alpha-diiron trioxide [R3̄c] was studied in DFT (HSE06), where its E_g (HSE06 starting point for G₀W₀) equals 3.40 eV.

orthorhombic SrSiO₃ (strontium metasilicate) [Pna2₁] was studied in DD-r²SCANH with spin-orbit coupling, where its DD-r2SCANH minimum direct gap minus fundamental gap equals 0.11 eV.

Within r²SCAN+D4, monoclinic NbTeICl₂ [P2/c] is found to have a ρ of 4.40 g/cc and an E_compound − E_competing phases of 44 meV per atom.

cubic GdYNi₄ [F4̄3m] was studied in r2SCAN meta-GGA, where its E_f equals -0.3 eV per atom.

cubic Ag₄SO₄ [F4̄3m] was studied in r²SCAN+D4, where its volume equals 18 Å^3/atom.

tetragonal NiNb₂N₂ [I4/mmm] was studied in r2SCAN meta-GGA, where its volume equals 11 Å^3/atom.

hexagonal MnCoB [P6̄2m] was studied in DFT (PBE), where its volume equals 9 Å^3/atom.

Within r²SCAN+D3, triclinic C₅H₈O₄Se₃ [P1] is found to have an E_f of -0.4 eV per atom.

Within PBEsol+DMFT at 600 K, paramagnetic, orthorhombic Rb₂CrO₃ [Pbcn] is found to have a maximum DMFT instantaneous local moment √⟨m_z²⟩ of 2.32 μB, a largest long-lived local moment of the paramagnet along a single axis from dynamical mean-field theory of 2.0 μB and a PM-phase electronic gap within DMFT of 1.0 eV.

Within r2SCAN meta-GGA, orthorhombic CsHgAlF₆ [Imma] is found to have a volume of 16 Å^3/atom.

Within r2SCAN meta-GGA, tetragonal Ta₃Ge [I4̄] is found to have a G-modulus of 77 GPa and an elastic modulus of 206 GPa.

Within DFT (PBE), CdSiP2 [I-42d] is found to have an E_f of -0.2 eV per atom. In experiments on it, the formation enthalpy is -108.8 kJ/mol.

Within r2SCAN meta-GGA, orthorhombic U₂In₃Sn₃ [Pmmm] is found to have a volume of 25 Å^3/atom.

Within the Bethe-Salpeter equation (on r²SCAN's bands, from HSE06's gap), cubic Hg₃S₂F₂ [I2₁3] (gap: HSE06) is found to have an E_opt (lowest bright exciton, band gap from HSE06) of 3.20 eV.

rhombohedral Li₆Mg₄O₇ [R3̄m] was studied in r2SCAN meta-GGA, where its G-modulus equals 99 GPa and its elastic modulus equals 235 GPa.

Within r2SCAN meta-GGA, Na2CoFe2O5 [Cc] is found to have a ρ of 3.81 g/cc, an E_compound − E_competing phases of 46 meV per atom and an E_coh per atom of 4.67 eV per atom.

tetragonal BaHAt [P4/nmm] was studied in G0W0 with spin-orbit coupling, where its calculated E_gap equals 3.8 eV.

tetragonal Ta₃RuC₃ [P4/mmm] was studied in r2SCAN meta-GGA, where its net magnetic moment μ equals 0.0 μB per atom.

BiTeCl [P3m1] was studied in HSE06 hybrid DFT, where its calculated smallest direct band-gap energy E_g,dir equals 1.92 eV. As measured, BiTeCl (polar hexagonal layered, P63mc) has a band gap of 0.7 eV (optical spectroscopy).

Within DFT (PBE), monoclinic LaBC₈ [C2/m] is found to have an E_f of -0.1 eV per atom.

Within r²SCAN+rVV10, PbTaO4 [C2/c] is found to have an E_f of -2.4 eV per atom.

cubic LiCu₂Si [Fm3̄m] was studied in the RPA on formation and cohesion (on PBEsol's orbitals), where its RPA energy of formation ΔE_f equals -0.20 eV per atom and its cohesive energy in the random-phase approximation equals 3.26 eV per atom.

Within DFT (PBE), monoclinic K₂ReBr₆ (dipotassium hexabromorhenate) [P2₁/c] is found to have a ρ of 3.98 g/cc, an E_compound − E_competing phases of -26 meV per atom and an E_coh per atom of 2.98 eV per atom. When K2ReBr6 (J1_1 type, Fm-3m) is measured, the density is 4.4 g/cm³ (X-ray density).

Within r²SCAN+rVV10, tetragonal RbLa₂I₅ [I4/mcm] is found to have an E_f of -1.6 eV per atom.

Within HSE06 hybrid DFT, orthorhombic BiCdO₂Br [Cmcm] is found to have a calculated E_gap of 2.9 eV. Measurements on BiCdO2Br (alloy, I4/mmm) find a band gap of 2.76 eV (nanostructure, diffuse reflectance).

Within r²SCAN+D4, monoclinic NbIBr₃ [Cc] is found to have a volume of 31 Å^3/atom.

Within r2SCAN meta-GGA, monoclinic Ba₂Sr₂Ni₃O₉ [C2] is found to have a volume of 13 Å^3/atom.

trigonal Ca₂ThS₃ [P3̄m1] was studied in r²SCAN+rVV10, where its volume equals 23 Å^3/atom.

triclinic NaLuF₄ (sodium lutetium tetrafluoride) [P1] was studied in r2SCAN meta-GGA, where its volume equals 12 Å^3/atom.

tetragonal MnFeSbO₆ [P4₂nm] was studied in r²SCAN+rVV10, where its volume equals 10 Å^3/atom.

Within r²SCAN+rVV10, Cu3TeSe3Cl [R3m] is found to have an E_f of -0.3 eV per atom.

orthorhombic LiTl₉Mn₃F₂₄ [Pmm2] was studied in r²SCAN+U, where its E_f equals -2.3 eV per atom.